DFT results

Q: What does SevenNet-0+D3(BJ) (machine-learned potential) give for triclinic C10H7F2N3O [No. 2] (at 1 GPa)?
A: The volume is 9 Å³ per atom.
In experiments on C10H7F2N3O (P-1) at ambient pressure, the volume is 10.66 Å³/atom (294 K, diffraction).

Q: What does DFT-r2SCAN give for tetragonal Na2HgSnSe4 [No. 121]?
A: The volume is 26 Å³ per atom.

Q: What does DFT-r2SCAN give for Zr8W [I4/mmm] (-0.5% biaxial strain in the (001) plane)?
A: The volume is 22 Å³ per atom.

Q: What does DFT-HSE06 give for hexagonal ZrV2 [No. 191]?
A: The volume is 17 Å³ per atom.
Experiment gives ZrV2 (Fd-3m) a volume of 17.23 Å³/atom (diffraction).

Task: estimate the PET-MAD-S 1.6 (machine-learned potential) result for cubic Mg2Si (+2.4% uniaxial strain along [111]).
Answer: volume 21 Å³ per atom
In the lab, unstrained Mg2Si (Fm-3m) shows a volume of 21.34 Å³/atom (diffraction).

Q: What does DFT-PBEsol give for tetragonal Ti3Ni2Al [No. 123]?
A: The volume is 14 Å³ per atom.

Q: What does DFT-PBEsol give for PdPt6Ni5 [Immm]?
A: The volume is 13 Å³ per atom.

Q: What does SevenNet-0 (machine-learned potential) give for orthorhombic Hf2SiGeO8 [No. 51]?
A: The volume is 11 Å³ per atom.

Task: estimate the SevenNet-0 (machine-learned potential) result for FeB-type MnB [No. 62] (+0.75% biaxial strain in the (010) plane).
Answer: volume 8 Å³ per atom
When unstrained MnB (Pnma) is measured, the volume is 8.59 Å³/atom (300 K, diffraction).

Task: estimate the DFT-r2SCAN result for hexagonal ZrAu2Al [No. 194].
Answer: volume 18 Å³ per atom

Q: What does PET-OMat-S (machine-learned potential) give for Ga8NAs4Sb3 [R3m]?
A: The volume is 25 Å³ per atom.

Task: estimate the PET-OMat-S (machine-learned potential) result for cubic Li2MgSi [No. 216].
Answer: volume 16 Å³ per atom